Calculations on MoAl5 (P6322) with r2SCAN (remark: doubtful: it includes the strain energy of another functional's geometry) yield an enthalpy of formation of -0.27 eV per atom.
With LAK, we obtain for L12 Ni3Fe (Pm-3m) (+2% biaxial strain in the (001) plane) a V/N of 11.7 Å^3/atom. As measured, unstrained Ni3Fe (Pm-3m) has a volume of 11.14 Å³/atom (diffraction).
With SevenNet-l3i5 (machine-learned potential), we obtain for CoAg (Pm-3m) an elastic tensor component C11 of 114.1 GPa, an elastic tensor component C12 of 160.3 GPa and an elastic tensor component C44 of 112.0 GPa.
With SCAN, we obtain for NiAs-type molybdenum mononitride (+1% biaxial strain in the (0001) plane) a DOS within ~0.2 eV of E_F of 0.465 states/eV per atom and a mean carrier speed at the Fermi energy of 7.080 10⁵ m/s.
Calculations on CsSbP2O8 (P-3) (-1.6% uniaxial strain along [0001]) with r2SCAN yield an electron band mass of 1.05 m_e.
With LDA, we obtain for SnSi7 (P-43m) (+1% biaxial strain in the (001) plane) a V/N of 21.6 Å^3/atom.
With LDA, we obtain for CrSi2 (P6422) (+2.4% uniaxial strain along [0001]) a V/N of 11.6 Å^3/atom. Experiment gives unstrained CrSi2 (P6422) a volume of 12.02 Å³/atom (diffraction).
With r2SCAN, we obtain for a 2D form of NiPO3 (remark: not the ground state) a net magnetization of 0.40 Bohr magnetons per atom.
Calculations on wurtzite aluminum nitride (+1% biaxial strain in the (0001) plane, other dimensions held) with MEAM (force field) yield an E_strained − E_unstrained of 3.367 meV atom⁻¹ and a ⟨σ_∥⟩ (tension positive) of 5.030 GPa.
Calculations on Al4P3As (Amm2) with LDA (VWN) yield an electron band mass of 0.30 m_e.
Calculations on PtCu3Al6 (Pm) (+2% uniaxial strain along [001]) with PBEsol yield a DOS within ~0.2 eV of E_F of 0.272 states/eV per atom, an E_strained − E_unstrained of 2.508 meV atom⁻¹ and a σ (uniaxial, tension positive) of 2.742 GPa.
Calculations on AsMn2SbO6 (R3m) (+1.5% biaxial strain in the (0001) plane) with PBE yield a lattice strain Δd/d_0 of the (0001) planes of -1.096 %.
Calculations on TaWS3Se (P3m1) with LDA yield a DOS within ~0.2 eV of E_F of 0.414 states/eV per atom.
Calculations on In2Ga3AlSb6 (P3m1) with PBEsol yield a lowest ω_opt(Γ) (< 0 if imaginary) of 24.85 cm-1.
Calculations on B3N2P (Cm) (+2.4% uniaxial strain along [010]) with PBEsol yield a cell length a of 10.16 Å, a b of 2.828 Å, a unit-cell parameter c of 6.745 Å, a ρ_calc of 3.264 g/cm³, a mean nearest-neighbour (NN) spacing of 1.639 Å and a smallest first-neighbour distance of boron of 1.538 Å.
With PBE, we obtain for NaCl-type tin telluride a speed of sound (longitudinal, polycrystalline) of 3.534 km s⁻¹, a transverse elastic wave velocity in the polycrystal of 2.112 km s⁻¹ and a Debye temperature Θ_D from the average sound velocity of 217.7 K. Measurements on it find a longitudinal speed of sound of 3250 m/s (ultrasonic pulse echo), a transverse speed of sound of 1750 m/s (ultrasonic pulse echo) and a Debye temperature of 184 K (from elastic constants, ultrasonic pulse echo).
With PW91, we obtain for zinc-blende ZnS (+0.8% uniaxial strain along [001]) a calculated bandgap energy of 1.96 eV. Experimentally, unstrained ZnS (β, F-43m) has a band gap of 3.6 eV (0 K).
Calculations on Rb2PtS2 (Immm) (+3% biaxial strain in the (001) plane, other dimensions held) with PBE yield a calculated lowest direct bandgap of 1.564 eV.
Calculations on Ru2IrNi (P2/m) (at 5 GPa) with r2SCAN yield a DOS within ~0.2 eV of E_F of 1.145 states/eV per atom and a mean carrier speed at the Fermi energy of 4.110 10⁵ m/s.
Calculations on BaCaW2O8 (I-4) (-0.5% biaxial strain in the (001) plane) with PBEsol yield a cell length a of 5.418 Å, a unit-cell parameter c of 11.97 Å, a ρ_calc of 6.362 g/cm³, a mean nearest-neighbour (NN) spacing of 1.918 Å, a smallest first-neighbour distance of tungsten of 1.783 Å and a longest W bond length in the first coordination shell of 1.788 Å.
With PBE+D3(BJ), we obtain for MoSSe (P-6m2) a V/N of 18.4 Å^3/atom.
With vdW-DF-C09, we obtain for CdCl2-type CoCl2 (R-3m) (-1.6% uniaxial strain along [11-20]) a maximum spin magnetic moment on a single atom of 2.462 μB, an E_strained − E_unstrained of 0.598 meV atom⁻¹ and a σ (uniaxial, tension positive) of -0.735 GPa. As measured, unstrained CoCl2 (rhombohedral, R-3m) has an ordered moment of 3.1 μB (for Co, neutron diffraction).
With PBE, we obtain for SiGe7 (Pmm2) a cell length a of 4.053 Å, a b of 8.104 Å, a unit-cell parameter c of 5.720 Å, a ρ_calc of 4.742 g/cm³, a mean nearest-neighbour (NN) spacing of 2.465 Å and a smallest first-neighbour distance of silicon of 2.439 Å.
Calculations on Ag2NiSn (Pmmn) (at 10 GPa) with PBE yield a DOS within ~0.2 eV of E_F of 0.430 states/eV per atom.
With r2SCAN, we obtain for CsAu3O2 (P-3m1) an orientationally averaged effective hole mass (harmonic average) of 0.589 m_e.
Calculations on Ga8Te3Se3S2 (Pm) (+2.25% shear strain between [100] and [010]) with PBE+D3 yield an electron band mass of 0.14 m_e.
With LDA, we obtain for Y2HfSiO7 (Cm) (+0.5% uniaxial strain along [001]) a V/N of 14.0 Å^3/atom.
With PET-OMat-S+D3(BJ) (machine-learned potential), we obtain for Sc2InAlN4 (R-3m) (-1.2% biaxial strain in the (0001) plane) a V/N of 10.6 Å^3/atom.
With LDA, we obtain for YSc3InN5 (Cm) an orientationally averaged effective hole mass (harmonic average) of 0.617 m_e.
Calculations on Gd2Fe15Al2 (R-3m) with PBE+U yield a maximum spin magnetic moment on a single atom of 7.070 μB.
With SevenNet-0 (machine-learned potential), we obtain for HZO (P-4m2) (+1.6% uniaxial strain along [001]) an E_strained − E_unstrained of 1.844 meV atom⁻¹ and a σ (uniaxial, tension positive) of 3.140 GPa.
With PBEsol, we obtain for B2 TaRu (Pm-3m) (remark: doubtful) a mean carrier speed at the Fermi energy of 3.148 10⁵ m/s.